NiPdGeSi (Pm) | PBEsol | density of electronic states g(E) within roughly 0.4 eV on either side of the Fermi level: 0.297 states/eV per atom | mixing enthalpy with respect to Pmc21 Ni2GeSi and Pmc21 Pd2GeSi: 42.61 meV per atom
Ni3Al5 (P4/mmm), Au atom occupying a Ni lattice site (Au_Ni) (site 2 of 3), doped with 16.7% gold | revPBE | density of electronic states g(E) within roughly 0.4 eV on either side of the Fermi level: 0.378 states/eV per atom
body-centered cubic Li | PBE+D3(BJ) | density of electronic states g(E) within roughly 0.4 eV on either side of the Fermi level: 0.472 states/eV per atom | arithmetic mean of the Voigt and Reuss shear moduli: 4.37 GPa | Young's modulus (Voigt–Reuss–Hill average): 12.00 GPa | elastic modulus C11: 16.44 GPa | elastic modulus C12: 15.20 GPa | elastic modulus C44: 11.77 GPa [measured: shear modulus = 4.24 GPa, Young's modulus = 11.47 GPa, C11 = 13.5 GPa (cubic, single crystal, 298 K, adiabatic), C12 = 11.28 GPa (single crystal, 300 K), C44 = 8.8 GPa (A2, single crystal, 298 K, adiabatic)]
TiNi2Al (Fm-3m), neutral Ni monovacancy (V_Ni), supercell size: 32 atoms | WC | density of electronic states g(E) within roughly 0.4 eV on either side of the Fermi level: 0.771 states/eV per atom